DFT (PBEsol) predicts that B2 CoGa in Pm-3m has an atomic volume of 11.4 A^3/atom. When CoGa (Pm-3m) is measured, the volume is 11.98 Å³/atom (diffraction).
DFT (PBEsol) predicts that CaLaScCu6 in P6/mmm (in the CaLaGdCu6 lattice) has an average DOS within approximately ±0.4 eV of the Fermi level of 0.675 states/eV per atom.